Crystal, Space group, Theory, Remark, Result, measured
Be24 Ge1 Te32 Zn7, Cm, r2SCANh, -, computed Eg (with SOC) 1.72 eV; crystallographic density Dx 5.18 g/cc; decomposition energy ΔEd (compound minus competing phases) 39 meV per atom, -
C32 Eu1 N32 Ni8 Zn7, I222, r²SCAN, the magnetic order is undecided, net magnetic moment μ 0.09 Bohr magnetons per atom, -
Ga2 Hg3 S6, P21, DD-r2SCANH with spin-orbit coupling, -, Eg^dir − Eg (DD-r2SCANH) 0.00 eV, -
CuMoO4-III, -, r²SCAN, -, crystallographic density Dx 5.56 g/cc; decomposition energy ΔEd (compound minus competing phases) -7 meV per atom; E_coh per atom 5.13 eV atom⁻¹, -
Ga1 O6 Sb1 Sn1, P42nm, r²SCAN, -, rigidity modulus 107 GPa; Young's modulus (Y) 275 GPa, -
Ba1 Bi2 Te4(201) surface, Pnma, r2SCAN+rVV10, may be polar, specific surface energy 0.48 J/m², -
Cu3PSe4, Pmn21, r²SCAN, -, crystallographic density Dx 5.48 g/cc; decomposition energy ΔEd (compound minus competing phases) -18 meV per atom; E_coh per atom 3.36 eV atom⁻¹, -
Cs1 I1 Sn15 Te15, P1, r2SCAN+rVV10, -, bulk modulus K 30 GPa, -
Sb2 Tb1 Y1, P-3m1, r2SCAN+rVV10, -, E_form -1.32 eV atom⁻¹, -
Ga5 Na1 O8, P4332, HSE06, -, E_form -1.94 eV atom⁻¹, -
Ba1 Ir1 O3, Pnma, r²SCAN, -, average volume per atom 14.9 A^3/atom, Ba1 Ir1 O3 (Pm-3m): volume = 13.79 Å³/atom (diffraction)
VMoO5, Pnma, r2SCAN+U, -, average volume per atom 14.7 A^3/atom, VMoO5 (P4/n): volume = 13.30 Å³/atom (diffraction)